Relaxed structures from a DFT study of In2O3 (Ia-3) with Sc on 1.56% of the In sites (4.8×10²⁰ cm⁻³); periodic array of neutral dopants, site beside 6 O, at the undoped r2SCAN lattice

They can include metastable forms, forms that only their symmetry keeps from distorting, and reference structures, such as a clean host or a free molecule. Many lattices were held, and may come from another functional.

A doped cell (63 In, 96 O and 1 Sc atoms), relaxed in r2SCAN on the undoped crystal's lattice:
160
Lattice="0 10.1568 10.1568 10.1568 0 10.1568 10.1568 10.1568 0" pbc="T T T"
Sc 0 0 0
In 5.078 5.078 0
O 8.754 8.833 0.93
O 6.049 6.504 1.341
O 3.735 4.109 1.422
In 7.275 5.081 2.538
In 7.972 10.151 2.529
In 5.079 7.619 2.883
In 10.156 12.693 2.877
O 4.109 1.422 3.735
O 6.049 3.655 3.736
O 3.736 6.049 3.655
O 9.189 8.734 3.724
O 6.423 9.189 3.652
O 11.5 11.126 3.659
O 1.422 3.735 4.109
O 6.501 6.42 4.109
O 8.732 11.497 4.1
In 5.078 0 5.078
In 7.619 2.883 5.079
In 0 5.078 5.078
In 5.077 5.077 5.077
In 10.157 5.078 5.078
In 2.538 7.275 5.081
In 7.617 7.961 5.074
In 5.078 10.157 5.078
In 10.156 10.158 5.076
In 12.696 12.352 5.078
O 6.504 1.341 6.049
O 3.655 3.736 6.049
O 8.731 6.42 6.046
O 11.577 8.815 6.046
O 6.503 11.498 6.047
O 9.189 3.652 6.423
O 4.109 6.501 6.42
O 6.046 8.731 6.42
O 11.124 11.58 6.422
O 9.188 13.81 6.42
O 6.42 4.109 6.501
O 1.341 6.049 6.504
O 11.498 6.047 6.503
O 8.812 9.188 6.495
O 13.894 11.126 6.503
In 5.081 2.538 7.275
In 10.155 7.617 7.272
In 2.883 5.079 7.619
In 7.961 5.074 7.617
In 7.272 10.155 7.617
In 12.351 10.157 7.617
In 17.437 10.157 7.621
In 7.962 15.235 7.618
In 10.151 2.529 7.972
In 5.074 7.617 7.961
In 15.235 7.618 7.962
In 10.157 12.696 7.963
O 11.497 4.1 8.732
O 6.42 6.046 8.731
O 3.724 9.189 8.734
O 13.892 9.19 8.734
O 8.814 11.123 8.732
O 11.499 14.268 8.736
O 8.833 0.93 8.754
O 9.188 6.495 8.812
O 11.123 8.732 8.814
O 0.93 8.754 8.833
O 6.046 11.577 8.815
O 16.213 11.581 8.816
O 14.267 13.811 8.815
O 9.188 16.654 8.814
O 8.734 3.724 9.189
O 3.652 6.423 9.189
O 13.81 6.42 9.188
O 6.495 8.812 9.188
O 16.654 8.814 9.188
O 11.581 11.5 9.19
O 8.734 13.892 9.19
In 12.693 2.877 10.156
In 5.078 5.078 10.157
In 10.158 5.076 10.156
In 7.617 7.272 10.155
In 2.529 7.972 10.151
In 12.696 7.963 10.157
In 5.076 10.156 10.158
In 10.157 10.157 10.157
In 15.238 10.158 10.155
In 17.785 12.341 10.163
In 7.617 12.351 10.157
In 12.697 13.042 10.158
In 10.155 15.238 10.158
In 7.621 17.437 10.157
O 11.58 6.422 11.124
O 8.732 8.814 11.123
O 3.659 11.5 11.126
O 13.818 11.501 11.126
O 6.503 13.894 11.126
O 16.662 13.89 11.124
O 11.58 16.59 11.124
O 11.126 3.659 11.5
O 6.047 6.503 11.498
O 4.1 8.732 11.497
O 14.268 8.736 11.499
O 9.19 11.581 11.5
O 19.383 11.559 11.481
O 11.126 13.818 11.501
O 8.815 6.046 11.577
O 11.5 9.19 11.581
O 6.422 11.124 11.58
O 16.59 11.124 11.58
O 13.893 14.268 11.582
O 8.816 16.213 11.581
O 11.481 19.383 11.559
In 10.163 17.785 12.341
In 10.157 7.617 12.351
In 5.078 12.696 12.352
In 15.239 12.697 12.352
In 12.352 5.078 12.696
In 2.877 10.156 12.693
In 7.963 10.157 12.696
In 13.042 10.158 12.697
In 12.352 15.239 12.697
In 17.431 15.235 12.695
In 10.158 12.697 13.042
In 15.233 17.775 13.038
O 6.42 9.188 13.81
O 11.501 11.126 13.818
O 8.815 14.267 13.811
O 18.972 14.265 13.809
O 13.893 16.204 13.812
O 11.126 6.503 13.894
O 9.19 8.734 13.892
O 14.268 11.582 13.893
O 16.204 13.812 13.893
O 11.124 16.662 13.89
O 13.811 8.815 14.267
O 8.736 11.499 14.268
O 11.582 13.893 14.268
O 16.658 16.578 14.265
O 13.809 18.972 14.265
In 7.618 7.962 15.235
In 10.158 10.155 15.238
In 12.697 12.352 15.239
In 17.775 13.038 15.233
In 15.236 15.236 15.236
In 12.695 17.431 15.235
O 11.581 8.816 16.213
O 13.812 13.893 16.204
O 18.892 16.578 16.205
O 11.124 11.58 16.59
O 14.265 16.658 16.578
O 16.205 18.892 16.578
O 8.814 9.188 16.654
O 13.89 11.124 16.662
O 16.578 14.265 16.658
In 10.157 7.621 17.437
In 15.235 12.695 17.431
In 12.341 10.163 17.785
In 13.038 15.233 17.775
O 16.578 16.205 18.892
O 14.265 13.809 18.972
O 11.559 11.481 19.383
